{"formula": "CoPdGeSi3", "sg": "R3m", "xc": "HSE12+SOC", "average volume per atom [Å^3/atom]": 14.4}
{"formula": "LiRhSi2", "sg": "P21/m", "xc": "DFT (r2SCAN)", "density of electronic states g(E) within roughly 0.2 eV on either side of the Fermi level [states/eV per atom]": 0.266}
{"formula": "ScY6GaN8 (scandium yttrium gallium nitride)", "sg": "P3m1, trigonal", "case": "constrained to the ScIn6GaN8 lattice", "xc": "SOGGA11-X", "absorption edge at α = 10 μm⁻¹ [eV]": 6.101, "optical reflectivity at a wavelength of 589 nm [%]": 14.49, "n(589 nm)": 2.230, "optical extinction coefficient at a wavelength of 589 nm": 0.000, "n(193 nm)": 3.256, "optical extinction coefficient at a wavelength of 193 nm": 0.487}
{"formula": "CeRu2As2", "sg": "I4/mmm", "xc": "OFR2", "average volume per atom [Å^3/atom]": 17.8}
{"formula": "Au-Ag compound Au8Ag", "sg": "I4/mmm, tetragonal", "case": "under uniaxial strain of +1% in the [110] direction", "xc": "DFT-PBEsol", "remark": "doubtful: the k-mesh, or the interpolation on it, may be too coarse", "energy difference ΔE with respect to the unstrained lattice [meV atom⁻¹]": 0.858, "uniaxial normal stress (compression negative) [GPa]": 1.596}
{"formula": "Zr3Ni4Si3Ge", "sg": "Imm2, orthorhombic", "case": "biaxial ε_∥ = -2%, (001) plane", "xc": "DFT (r2SCAN)", "density of electronic states g(E) within roughly 0.4 eV on either side of the Fermi level [states/eV per atom]": 0.366, "energy difference ΔE with respect to the unstrained lattice [meV atom⁻¹]": 13.37, "average in-plane stress (σ_xx + σ_yy)/2 (tensile > 0) [GPa]": -7.773}
{"formula": "Mg-Ti-Fe compound MgTi3Fe4", "sg": "R-3m, rhombohedral", "xc": "v2-sregTM", "remark": "doubtful", "density of electronic states g(E) within roughly 0.2 eV on either side of the Fermi level [states/eV per atom]": 0.767, "spin polarization near the Fermi level [%]": -62.57, "largest local spin magnetic moment μ_spin [Bohr magnetons]": 1.062}
{"formula": "Ba2Ga3Al4Ge (barium gallium aluminum germanide)", "sg": "P-4m2, tetragonal", "case": "biaxial ε_∥ = +3%, (001) plane", "xc": "hybrid DFT (HSE06)", "density of electronic states g(E) within roughly 0.2 eV on either side of the Fermi level [states/eV per atom]": 0.211, "average in-plane stress (σ_xx + σ_yy)/2 (tensile > 0) [GPa]": 2.980}
{"formula": "SiGe3N4O2", "sg": "P1, triclinic", "case": "biaxial ε_∥ = +3%, (001) plane", "xc": "DFT (r2SCAN)", "average volume per atom [Å^3/atom]": 13.9}
{"formula": "Co-Pt-Ni compound Co2PtNi", "sg": "Pmma, orthorhombic", "xc": "MACE-MPA-0 (machine-learned potential)", "average volume per atom [Å^3/atom]": 12.3}
{"formula": "Sc3SbTe2", "sg": "C2/c", "xc": "DFT (r2SCAN)", "formation energy [eV per atom]": -1.26}
{"formula": "C6H6N2O4S", "sg": "Cc, monoclinic", "xc": "HSE06+D3", "average volume per atom [Å^3/atom]": 10.1, "experimental value": "volume 10.65 Å³/atom (291 K, diffraction)"}